1. Bi2 Se3 (space group R-3m, #166): DFT (r2SCAN) mean atomic volume 28 Å³/atom [experiment: volume 28.38 Å³/atom (diffraction)]
2. C1 N4 Si2 (space group P2_1/m, #11): DFT (LDA) mean atomic volume 9 Å³/atom
3. Ge3Si3N8 (space group Pm), +0.75% biaxial strain in the (001) plane: revPBE harmonic average of the effective mass of holes over crystal directions 1.193 m0
4. rocksalt BaS (space group Fm-3m, #225), +1.5% (001) biaxial strain: DFT-PBEsol static εr 15 [experiment: unstrained BaS (Fm-3m): static permittivity 11.3]
5. As1 W1 (space group I4_1md, #109): rev-vdW-DF2 DOS within ~0.2 eV of EF 0.662 states/eV per atom, Fermi-surface average of vF 3.969 10⁵ m/s
6. AgBiSe2 (space group P4/mmm): rSCAN calculated bandgap energy 0.0 eV [experiment: AgBiSe2 (P-3m1): band gap 0.6 eV (at an unstated temperature)]
7. O6 Sn1 Sr2 Zr1 (space group I4/m, #87): DFT (r2SCAN) theoretical density 5.855 g/cm^3, average nearest-neighbor distance ⟨dNN⟩ 2.174 Å, cell parameter a 5.743 Å, lattice constant c 8.277 Å, mean distance between the zirconium site and the 6 closest atoms 2.084 Å
8. NbW2CN2 (space group P-6m2), -1.6% biaxial strain in the (0001) plane: DFT-PBEsol perpendicular strain ε⊥ along the (0001) normal 0.788 %